Calculated properties

VMnGe (Pnma, #62), double counting: fixed, kelvin: 600 by PBEsol+DMFT at 600 K with a fixed double counting, paramagnetic => paramagnet's gap by DMFT 0.0 eV, paramagnet's largest lasting local moment along one axis by DMFT 2.3 μB, largest instantaneous local moment along one axis by DMFT 2.86 μB
NaMnZnGe₂ (P4/nmm, #129), double counting: fixed, kelvin: 600 by PBEsol+DMFT at 600 K with a fixed double counting, paramagnetic => paramagnet's gap by DMFT 0.0 eV, paramagnet's largest lasting local moment along one axis by DMFT 3.5 μB, largest instantaneous local moment along one axis by DMFT 3.64 μB
FeO (Immm, #71), double counting: following, kelvin: 600 by PBEsol+DMFT at 600 K, paramagnetic => paramagnet's gap by DMFT 2.4 eV, paramagnet's largest lasting local moment along one axis by DMFT 3.9 μB, largest instantaneous local moment along one axis by DMFT 3.87 μB
Ta₂FeH₂ (I4/mmm, #139), double counting: fixed, kelvin: 600 by PBEsol+DMFT at 600 K with a fixed double counting, paramagnetic => paramagnet's gap by DMFT 0.0 eV, mass enhancement by DMFT 3.1, electronic heat capacity coefficient γ by DMFT, per formula unit 36.6 mJ/(mol K²), paramagnet's largest lasting local moment along one axis by DMFT 1.2 μB, largest instantaneous local moment along one axis by DMFT 2.00 μB
MnCoAl₂ (P4/mmm, #123), double counting: fixed, kelvin: 600 by PBEsol+DMFT at 600 K with a fixed double counting, paramagnetic => paramagnet's gap by DMFT 0.0 eV, paramagnet's largest lasting local moment along one axis by DMFT 2.4 μB, largest instantaneous local moment along one axis by DMFT 2.87 μB
tetragonal BaNi₂As₂, double counting: fixed, kelvin: 600 by PBEsol+DMFT at 600 K with a fixed double counting, paramagnetic => paramagnet's gap by DMFT 0.0 eV, mass enhancement by DMFT 1.2, electronic heat capacity coefficient γ by DMFT, per formula unit 9.8 mJ/(mol K²), paramagnet's largest lasting local moment along one axis by DMFT 0.1 μB, largest instantaneous local moment along one axis by DMFT 1.00 μB [experiment: BaNi2As2 (I4/mmm): band gap = 0 eV (metallic, no gap)]